Calculated properties

Within r²SCAN, As substituting for S in Zn3SSe2 (Cc) (1 in 6) is found to have a lattice constant a of 6.866 Å, a lattice constant b of 11.77 Å, a unit-cell parameter c of 6.870 Å, a ⟨d_NN⟩ (dopant site, 4-fold coordination) of 2.390 Å and a lattice volume change on a per-atom basis of 0.759 %.
Within LDA, TaMoW2Se8 (Pmm2) (remark: doubtful: it includes the strain energy of another functional's geometry) is found to have an energy of mixing ΔE_mix (reference states: TaW3Se8 and TaMo3Se8, both in space group Pmm2) of -0.538 meV per atom.
Within SG4, ordered AgTe0.5S0.5 (Cmc2_1, orthorhombic) is found to have a calculated band gap of 0.0 eV.
Within PBEsol, yttrium scandium indium nitride (YScIn2N4) (I-4m2, tetragonal) is found to have a stiffness matrix element C33 of 314.4 GPa, a stiffness matrix element C44 of 117.2 GPa, a VRH Poisson's ratio of 0.262, a polycrystalline P-wave velocity of 6.787 km s⁻¹, a speed of sound (shear waves, polycrystal) of 3.857 km s⁻¹ and a Debye temperature from elastic wave velocities of 546.7 K.
Within HSE12s, the (100) facet of indium telluride (In2Te) (Cmcm, orthorhombic) (4.3 Å thick film) is found to have a WF of 4.5 eV.
Within PET-OMat-S (machine-learned potential), the Sr-Mg-Sn compound SrMgSn (Pnma, orthorhombic) is found to have a formation energy per atom of -0.6 eV/atom.
Within PET-OMat-S+D3(BJ) (machine-learned potential), the (100) surface of ScNbPt2Sn2 (Pmn21) (4.4 Å film) is found to have an E_surf of 1.9 J/m2.
Within HSE06, a neutral Nb-on-Sn antisite (4-fold site) in Nb4Pt5Sn5 (I-4) (28-atom cell, from the pure elements) (remark: doubtful: it includes the strain energy of another functional's geometry) is found to have a formation energy of 3.1 eV.
A substitutional Bi impurity at the S site (site 2 of 2) in ordered CdS0.5Se0.5 (Pmm2, orthorhombic) (1 out of 6) was studied in DD-RSH-CAM, where its total magnetic moment per cell equals 1 Bohr magnetons and its maximum site-projected spin moment equals 0.342 Bohr magnetons.
Within TM, Cd substituting for Zn in PdZnF6 (R-3) (1 in 4) (remark: doubtful: it includes the strain energy of another functional's geometry) is found to have a ΔE_sub of 0.4 eV.
ordered InP0.2As0.6Sb0.2(100) (Imm2, orthorhombic) (8.7 Å thick film) was studied in PBEsol, where its E_surf equals 0.5 J/m2.
A substitutional S impurity at the O site in calcium copper tin oxide (CaCu3Sn4O12) (Im-3, cubic) (1 out of 24) was studied in PBEsol, where its total magnetic moment per cell equals 6 Bohr magnetons and its maximum site-projected spin moment equals 0.608 Bohr magnetons.
The (110) facet of Ta-Mn compound Ta3Mn (P4/mmm, tetragonal) (4.4 Å thick film) was studied in r²SCAN, where its calculated band gap equals 0.0 eV.
Within HSE06, the (11-20) surface of KBiSTe (R3m) (4.3 Å film) is found to have a mean distance to the closest neighbouring atom of 2.754 Å, a vertical distance between the film's topmost and bottommost nuclei of 2.498 Å and a minimum interatomic distance of 2.518 Å.
A (100) film of CuAsSe2 (about 8 Å thick (on the ordered crystal's own axes), with Sb for the outermost As) was studied in LDA, where its calculated band gap equals 0.3 eV.
Within r²SCAN, ordered Cd0.5Hg0.5S0.25Te0.75(11-20) (R3m, rhombohedral) (9.0 Å thick film) is found to have an electron affinity χ of 4.2 eV.
Within r²SCAN, the La-Pt-Cu compound La3Pt2Cu4 (C2/m, monoclinic) is found to have a lattice constant a of 10.99 Å, a lattice constant b of 4.283 Å, a unit-cell parameter c of 8.537 Å, a density of 9.224 g/cm3, a mean distance to the closest neighbouring atom of 2.684 Å and an angle between the a and c axes of the conventional cell of 108.0 °.
A neutral Pt vacancy (next to 8 Pt and 4 W) in W-Pt-Ni compound WPt6Ni (P4/mmm, tetragonal) (32-atom host supercell, chemical potentials taken from the elemental phases) was studied in PBEsol, where its formation energy equals 1.5 eV.
A neutral P vacancy in sodium beryllium phosphide (NaBeP) (P6_3/mmc, hexagonal) (54-atom host supercell, chemical potentials taken from the elemental phases) was studied in LDA (remark: doubtful: it includes the strain energy of another functional's geometry), where its formation energy equals 4.6 eV.
Within PBEsol+DMFT, the (100) facet of Co-Ni compound Co3Ni (I4/mmm, tetragonal) (5.2 Å thick film) is found to have a largest screened d-shell local moment in the paramagnetic phase of 1.476 Bohr magnetons, a largest instantaneous d-electron local moment of 1.821 Bohr magnetons and a mass enhancement m*/m of 3.906.
Within r²SCAN, a substitutional Sn impurity at the Ga site (5-fold site) in K-Ga compound KGa3 (F222, orthorhombic) (1 out of 18) is found to have a ΔE_sub of 0.7 eV.
The (100) surface of La6CN2 (P-1) (10.7 Å film) was studied in PBEsol, where its N(E) within ~0.2 eV of E_F equals 0.979 states/eV per atom.
LuSc5Se4S4 (P-1, triclinic) was studied in MACE-MPA-0 (machine-learned potential), where its speed of sound (shear waves, polycrystal) equals 2.988 km s⁻¹ and its Debye temperature from elastic wave velocities equals 351.6 K.
Within PET-OMAD-S (machine-learned potential), GeS2 (Fdd2) is found to have a formation energy per atom of -0.3 eV/atom. Experimentally, GeS2 (P21/c) has a formation enthalpy of -125 kJ/mol (at 298 K, by fluorine bomb calorimetry).
Within PBEsol, barium nickel sulfide (Ba3NiS4) (R-3c, rhombohedral) is found to have an average volume per atom of 27 A^3/atom.
Within PBEsol, La2Mn2CGe2(010) (C2/m, monoclinic) (4.1 Å thick film) is found to have a total magnetic moment per atom of 0.6 μ_B/atom.
Within r²SCAN, Mo substituting for Nb in InNbO4 (P2/c) (1 in 4) is found to have a lattice constant a of 4.862 Å, a lattice constant b of 5.797 Å, a unit-cell parameter c of 5.125 Å, a ⟨d_NN⟩ (dopant site, 6-fold coordination) of 1.985 Å and a lattice volume change on a per-atom basis of -0.482 %.
ordered Zr2Ni4Al0.5Ga0.5Sb (C2/m, monoclinic) was studied in HSE06, where its calculated band gap equals 0.0 eV.
rubidium lanthanum chloride (Rb3LaCl6) (R-3, rhombohedral) was studied in HISS, where its calculated widest gap in the density of states around E_F equals 7.124 eV and its calculated HOMO-LUMO energy gap ΔE_HL equals 7.124 eV.
Within r²SCAN, a substitutional Pd impurity at the Rh site (site 1 of 2) in La-Rh-Co compound La8Rh5Co (I-4, tetragonal) (1 out of 10) is found to have a ΔE_sub of -0.2 eV.
Within PBEsol, indium iron iridium oxide (In3FeIr4O14) (R-3m, rhombohedral) is found to have a mean distance to the closest neighbouring atom of 1.989 Å, a lattice constant a of 7.034 Å, a unit-cell parameter c of 17.13 Å and an In–neighbour distance averaged over the 8 closest atoms of 2.343 Å.
Within PBEsol, the (101) facet of yttrium scandium telluride (Y2ScTe2) (P4/mbm, tetragonal) (12.4 Å thick film) is found to have a N(E) within ~0.2 eV of E_F of 1.114 states/eV per atom.